Computed values

When MoV3O8 (space group C2/m) ((001)-plane biaxial strain: -1.5%) is calculated with PBEsol (remark: doubtful), the volume per atom is 9.8 Å³/atom.
When HfMoN2 (space group P-3m1) is calculated with rev-vdW-DF2, the volume per atom is 10.9 Å³/atom.
When germanium monoselenide (space group P63/mmc) is calculated with LDA, the volume per atom is 22.1 Å³/atom. When GeSe (Pnma) is measured, the volume is 22.57 Å³/atom (diffraction).
When CsRbMnHgF6 (space group P42/mmc) is calculated with PBEsol (remark: doubtful), the volume per atom is 17.1 Å³/atom.
We ran LDA on lithium scandium tetrafluoride (space group R-3m) (at a pressure of 3 GPa) and found that its volume per atom is 10.1 Å³/atom.
When SiGe (space group Imm2) is calculated with GFN1-xTB (tight binding), the volume per atom is 24.3 Å³/atom.
We ran r2SCAN on B20 iron monosilicide (uniaxial strain ∥ [111]: -4.5%) and found that its volume per atom is 10.4 Å³/atom.
When InGaS2 (space group P-6m2) ((0001)-plane biaxial strain: -1%) is calculated with PET-OMAD-S+D3(BJ) (machine-learned potential), the volume per atom is 22.1 Å³/atom.